Rb3Mo2Cl9 (P63/mmc): calculated and measured properties

Volume
- measured: 27.00 Å³/atom (diffraction)
- calculated, r²SCAN+U+rVV10: 27.25 Å³/atom
- calculated, r²SCAN+rVV10: 26.43 Å³/atom